Computed values

Q: What does r2SCAN meta-GGA give for titanium monocarbide (TiC) in Immm, no. 71 (on the lattice of TiB)?
A: The density of states within about 0.4 eV of the Fermi level is 0.143 states/eV per atom.

Q: What does r2SCAN meta-GGA give for SrCaRh4Sn4 in Cmmm, no. 65?
A: The density of states within about 0.4 eV of the Fermi level is 0.421 states/eV per atom, the highest zone-centre vibration of the computed cell is 228.4 cm⁻¹ and the energy of mixing from SrRh2Sn2 and CaRh2Sn2 in the I4/mmm structure is 1.961 meV/atom.

Q: What does SG4 give for Zr4AgGa in I422, no. 97?
A: The density of states within about 0.4 eV of the Fermi level is 1.120 states/eV per atom.

Task: estimate the r2SCAN meta-GGA result for AlB2-type magnesium diboride in P6/mmm, no. 191.
Answer: density of states within about 0.4 eV of the Fermi level 0.214 states/eV per atom, shear modulus (Hill average) 124.6 GPa, Young's modulus (Hill average) 294.7 GPa, elastic constant C11 441.5 GPa, elastic constant C12 53.40 GPa and elastic constant C13 43.52 GPa
Experimentally, MgB2 (P6/mmm) has a shear modulus of 115.3 GPa (ceramic, resonant ultrasound spectroscopy) and a Young's modulus of 272.5 GPa (ceramic, resonant ultrasound spectroscopy).

Task: estimate the r²SCAN+rVV10 result for TaNbCo6Al4 in I4/mmm, no. 139 (-2.25% biaxial strain in the (001) plane).
Answer: density of states within about 0.4 eV of the Fermi level 0.440 states/eV per atom, energy relative to the unstrained cell 15.60 meV/atom and mean in-plane stress, positive in tension -9.256 GPa

Task: estimate the BEEF-vdW result for Ba2SnBi in P4/mmm, no. 123.
Answer: density of states within about 0.4 eV of the Fermi level 0.566 states/eV per atom

Q: What does r²SCAN+rVV10 give for AgCuSb in F-43m, no. 216?
A: The density of states within about 0.4 eV of the Fermi level is 0.364 states/eV per atom.

Q: What does rVV10 give for InB2N2P in P3m1, no. 156?
A: The density of states within about 0.4 eV of the Fermi level is 0.224 states/eV per atom.

Task: estimate the DFT (PBEsol) result for FeIr2Rh2 in Cm, no. 8 (remark: not the ground state).
Answer: density of states within about 0.4 eV of the Fermi level 1.119 states/eV per atom, spin polarisation near the Fermi level 2.87 %, shear modulus (Hill average) 168.7 GPa, Young's modulus (Hill average) 424.2 GPa, highest zone-centre vibration of the computed cell 227.1 cm⁻¹ and largest spin moment on one atom 2.543 μB

Q: What does DFT-LDA give for Ta3Nb3Cd3Ag in Amm2, no. 38?
A: The density of states within about 0.4 eV of the Fermi level is 0.644 states/eV per atom.

Q: What does DFT (PBEsol) give for IrPt5 in P4/mmm, no. 123?
A: The density of states within about 0.4 eV of the Fermi level is 1.412 states/eV per atom and the highest zone-centre vibration of the computed cell is 195.4 cm⁻¹.

Q: What does HSE06 hybrid DFT give for Ru4Zr3Ge in Im-3m, no. 229?
A: The density of states within about 0.4 eV of the Fermi level is 0.120 states/eV per atom, the shear modulus (Hill average) is 109.3 GPa, the Young's modulus (Hill average) is 279.7 GPa, the highest zone-centre vibration of the computed cell is 262.9 cm⁻¹, the energy of mixing from RuGe and RuZr in the Pm-3m structure is -70.06 meV/atom and the Poisson's ratio (Hill average) is 0.279.

Task: estimate the HSE06+D3(BJ) result for TaSn3S4Se4 in P3m1, no. 156.
Answer: density of states within about 0.4 eV of the Fermi level 0.217 states/eV per atom

Task: estimate the HSE06 hybrid DFT result for MgMo2O4 in Fd-3m (at 12 GPa).
Answer: density of states within about 0.4 eV of the Fermi level 0.311 states/eV per atom

Task: estimate the r2SCAN meta-GGA result for SrTaP2O8 in C2/m, no. 12 (+2% biaxial strain in the (001) plane).
Answer: density of states within about 0.4 eV of the Fermi level 0.313 states/eV per atom, energy relative to the unstrained cell 2.936 meV/atom and mean in-plane stress, positive in tension 1.724 GPa

Q: What does DFT (PBEsol) give for Mn2Fe4Al3In3 in I4/mmm, no. 139 (remark: doubtful: it relaxed to a cell whose proportions differ from the given one's by over 8%)?
A: The density of states within about 0.4 eV of the Fermi level is 1.033 states/eV per atom, the spin polarisation near the Fermi level is -59.20 % and the largest spin moment on one atom is 2.574 μB.

Task: estimate the r2SCAN meta-GGA result for ScHfZr3 in Cm, no. 8.
Answer: density of states within about 0.4 eV of the Fermi level 1.363 states/eV per atom, highest zone-centre vibration of the computed cell 200.3 cm⁻¹ and energy of mixing from ScZr4 and ScHf4 in the I4/m structure 0.574 meV/atom

Task: estimate the HSEsol result for iron platinum (FePt) in Pmma, no. 51.
Answer: density of states within about 0.4 eV of the Fermi level 0.423 states/eV per atom and largest spin moment on one atom 3.554 μB
Experiment gives FePt (P4/mmm) an ordered moment of 2.8 μB (for Fe).

Q: What does r²SCAN+SOC give for MoPd2Ir in Cmcm, no. 63?
A: The density of states within about 0.4 eV of the Fermi level is 0.782 states/eV per atom and the energy of mixing from MoIr3 and MoPd3 in the P63/mmc structure is 43.83 meV/atom.

Q: What does DFT-LDA give for La2PdIrIn4 in Amm2?
A: The density of states within about 0.4 eV of the Fermi level is 0.600 states/eV per atom.

Task: estimate the WC result for PbGe9Si2 in P3m1.
Answer: density of states within about 0.4 eV of the Fermi level 0.141 states/eV per atom

Q: What does WC give for Y2SiTe in C2/m, no. 12?
A: The density of states within about 0.4 eV of the Fermi level is 0.329 states/eV per atom.

Task: estimate the DFT (PBEsol) result for SrNiSi3 in Fmm2, no. 42.
Answer: density of states within about 0.4 eV of the Fermi level 0.304 states/eV per atom

Q: What does HISS give for dizirconium carbide (Zr2C) in C2/m, no. 12?
A: The density of states within about 0.4 eV of the Fermi level is 0.452 states/eV per atom and the highest zone-centre vibration of the computed cell is 611.4 cm⁻¹.

Q: What does MS1 give for WAl in P4/nmm?
A: The density of states within about 0.4 eV of the Fermi level is 0.487 states/eV per atom, the Drude plasma energy (mean over directions) is 4.590 eV, the Drude plasma energy (in the basal plane) is 5.121 eV, the Drude plasma energy (along c) is 3.280 eV, the resistivity times mean free path, ρλ (mean over directions) is 13.54 10⁻¹⁶ Ω m² and the resistivity times mean free path, ρλ (in the basal plane) is 10.91 10⁻¹⁶ Ω m².

Q: What does r²SCAN+SOC give for HfTaPdSb3 in I2_12_12_1, no. 24?
A: The density of states within about 0.4 eV of the Fermi level is 0.528 states/eV per atom.

Task: estimate the MS-B86bl result for MgHfP2 in R-3m, no. 166.
Answer: density of states within about 0.4 eV of the Fermi level 0.152 states/eV per atom

Q: What does DFT (PBEsol) give for HfCoV2Ge2 in I4mm, no. 107?
A: The density of states within about 0.4 eV of the Fermi level is 0.906 states/eV per atom and the highest zone-centre vibration of the computed cell is 317.2 cm⁻¹.

Q: What does LAK give for fluorite-type platinum dialuminide in Fm-3m, no. 225 (remark: doubtful)?
A: The density of states within about 0.4 eV of the Fermi level is 0.331 states/eV per atom.

Task: estimate the AM05 result for Cu3Sn in Immm, no. 71.
Answer: density of states within about 0.4 eV of the Fermi level 0.238 states/eV per atom

Task: estimate the DFT-LDA result for Ga4AlP2Bi3 in Cm, no. 8.
Answer: density of states within about 0.4 eV of the Fermi level 0.073 states/eV per atom

Q: What does DFT (PBEsol) give for Ba2SrCa7Zn2 in I4mm, no. 107?
A: The density of states within about 0.4 eV of the Fermi level is 1.183 states/eV per atom, the shear modulus (Hill average) is 10.21 GPa, the Young's modulus (Hill average) is 25.75 GPa, the elastic constant C11 is 27.24 GPa, the elastic constant C12 is 13.95 GPa and the elastic constant C13 is 13.50 GPa.